GaP (F-43m): theory against experiment

Lattice thermal conductivity at 300 K. Calculations give 88.66 W/(m K) with Boltzmann equation in PET-MAD, on a structure that the potential relaxed and DFT didn't, by the Boltzmann equation in a learned potential. Experiment gives 100 W/(m K) (thermal conductivity, 300 K).